Simulation summary

FeF3 (Cmmm) was studied in r²SCAN+U, where its mean atomic volume equals 15.5 Å^3/atom. Experiment gives FeF3 (R-3c) a volume of 12.98 Å³/atom (diffraction).
β2-ThNa$_2$F$_6$ was studied in r²SCAN, where its mean atomic volume equals 13.1 Å^3/atom.
Li2MgSi (P-43m) was studied in HSE06, where its mean atomic volume equals 15.9 Å^3/atom.
Within PBE, Rh$_4$LaP$_{12}$ (Im$\bar{3}$) is found to have a mean atomic volume of 15.8 Å^3/atom.
Within r²SCAN+rVV10, Tl$_4$GeS$_4$ (Cc) is found to have a mean atomic volume of 27.3 Å^3/atom. In the lab, it shows a volume of 27.51 Å³/atom (diffraction).
Within r²SCAN+rVV10, YThAsTe2 (R3m) is found to have a mean atomic volume of 33.1 Å^3/atom.
Within r²SCAN, VThH$_4$ (I4$_1$/amd) is found to have a mean atomic volume of 10.2 Å^3/atom.
Na2Mg3C6Cl8 (P-3m1) was studied in r²SCAN+rVV10, where its mean atomic volume equals 18.7 Å^3/atom.
Within r²SCAN+rVV10, La6Sn3Br2Cl4 (P3m1) is found to have a mean atomic volume of 31.7 Å^3/atom.
Within r²SCAN, OsULiO$_6$ (R3) is found to have a mean atomic volume of 12.4 Å^3/atom.
Zr$_2$Sc$_3$K$_3$O$_{10}$ (C2/m) was studied in r²SCAN+rVV10, where its mean atomic volume equals 15.3 Å^3/atom.
Ni$_5$Lu (P6/mmm) was studied in r²SCAN, where its mean atomic volume equals 12.9 Å^3/atom. Measurements on Ni5Lu (P6/mmm) find a volume of 13.39 Å³/atom (diffraction).
Within r²SCAN, Os$_3$Nb$_2$Ti (P2/m) is found to have a mean atomic volume of 15.6 Å^3/atom.
Within r²SCAN, CoK$_2$S$_2$ (Ibam) is found to have a mean atomic volume of 25.6 Å^3/atom.
ScCoAs (Pnma) was studied in r²SCAN, where its mean atomic volume equals 15.1 Å^3/atom.
SnHfSr$_2$N$_4$ (P2/m) was studied in HSE06, where its mean atomic volume equals 14.3 Å^3/atom.
Within r²SCAN, La3AuO6 (P2/m) is found to have a mean atomic volume of 15.5 Å^3/atom.
Within r²SCAN, Sc2RhAl3 (P63/mmc) is found to have a mean atomic volume of 17.1 Å^3/atom.
MoMnI$_6$ (P312) was studied in r²SCAN+U+rVV10, where its mean atomic volume equals 35.4 Å^3/atom.
Al$_2$BaSi$_2$ (Pnma) was studied in r²SCAN+D3, where its mean atomic volume equals 23.1 Å^3/atom. Measurements on it find a volume of 23.12 Å³/atom (10 K, diffraction).
Within r²SCAN, Fe$_2$ThP$_2$ (I4/mmm) is found to have a mean atomic volume of 15.3 Å^3/atom.
FeCo$_3$S$_4$ (P$\bar{4}$2m) was studied in r²SCAN, where its mean atomic volume equals 17.9 Å^3/atom.
Within PBE, TlSb$_4$F$_{13}$ (I$\bar{4}$) is found to have a mean atomic volume of 18.2 Å^3/atom. Experimentally, TlSb4F13 (I-4) has a volume of 16.99 Å³/atom (295 K, diffraction).
Within PBE, NaLiCoF4 (Cmcm) is found to have a mean atomic volume of 12.3 Å^3/atom.